DFT-HSE06 predicts that Nb2BaO6 [Pmma] has a theoretical band gap of 3.27 eV. When Nb2BaO6 (C2221) is measured, the band gap is 3.77 eV (powder, diffuse reflectance).
DFT-HSE06 gives Cu4HfTe4 [I-42m] a theoretical band gap of 2.08 eV.
DFT-HSE06 gives CsAlS2 [C2/c] a theoretical band gap of 4.67 eV.
DFT-r2SCAN gives NbMg2N3 [P21/c] a theoretical band gap of 1.69 eV.
DFT-HSE06 predicts that ordered CdSnSb1.5P0.5 [C2] has a theoretical band gap of 0.35 eV.
DFT-HSE06 gives LiErCl4 [P2/c] (remark: 4f levels left out) a theoretical band gap of 6.00 eV.
DD-r2SCANH with spin-orbit coupling gives ordered Mg0.5Hg0.5Te [R3m] a theoretical band gap of 0.85 eV.
DFT-HSE06 predicts that TiSiO4 [Cmmm] has a theoretical band gap of 2.67 eV.
DFT-HSE06 predicts that Nb2Te9 [P-1] has a theoretical band gap of 0.94 eV.
DFT-r2SCAN gives InCa3 [P63/m] a theoretical band gap of 0.00 eV.
rev-vdW-DF2 gives Ca2CN2F2 [P-3m1] a theoretical band gap of 3.99 eV.
DFT-HSE06 predicts that In5As3S3 [Cm] has a theoretical band gap of 1.50 eV.
DFT-HSE06 predicts that InYO3 [Pnma] has a theoretical band gap of 4.34 eV. As measured, InYO3 (P63cm) has a band gap of 3.8 eV (powder, diffuse reflectance edge).
an optimally tuned hybrid with spin-orbit coupling gives TlMgAsO4·6H2O [Pmn21] a theoretical band gap of 7.20 eV.
DFT-HSE06 gives ScNdSe3 [Pnma] (remark: 4f levels left out) a theoretical band gap of 0.74 eV.
DFT-HSE06 predicts that Pb2Te3 [C2/c] has a theoretical band gap of 0.82 eV.
DFT-r2SCAN gives RuLiF6 [R-3] a theoretical band gap of 2.00 eV.
r2SCAN+U predicts that CrTiTaO6 [P-421m] has a theoretical band gap of 2.21 eV.
DFT-HSE06 predicts that ZrSrGeO5 [C2/c] has a theoretical band gap of 5.46 eV.
DFT-r2SCAN gives NiZnLa2O6 [R-3] a theoretical band gap of 1.26 eV.
DFT-HSE06 gives Ag2TeI4 [C2/m] a theoretical band gap of 1.40 eV.
DFT-HSE06 predicts that BeMgGe2P4 [I-4] has a theoretical band gap of 1.93 eV.
DFT-r2SCAN gives FeMo4Ta5 [P4/mmm] a theoretical band gap of 0.00 eV.
DFT-HSE06 gives La3NS3 [Pnma] a theoretical band gap of 2.17 eV.
DFT-HSE06 predicts that GaLiO2 [Pna21] has a theoretical band gap of 5.09 eV. Experimentally, it has a band gap of 5.6 eV (powder, optical band gap).
DFT-HSE06 gives Rb2PtC4N4 [Imma] a theoretical band gap of 3.82 eV.
r2SCANh predicts that SnGa4O8 [C2/m] has a theoretical band gap of 3.91 eV.
r2SCANh predicts that Ag2ZnSiO4 [Pc] has a theoretical band gap of 1.92 eV.
DFT-HSE06 gives γ-Ca2SiO4 [Pnma] a theoretical band gap of 5.93 eV.
DD-r2SCANH with spin-orbit coupling gives ordered In0.75Al0.25As [P-43m] a theoretical band gap of 1.03 eV.
DD-r2SCANH with spin-orbit coupling predicts that ordered CaTe0.75S0.25 [R3m] has a theoretical band gap of 4.08 eV.
r2SCAN+U predicts that Ni3Sb4O6F6 [I-43m] has a theoretical band gap of 3.54 eV.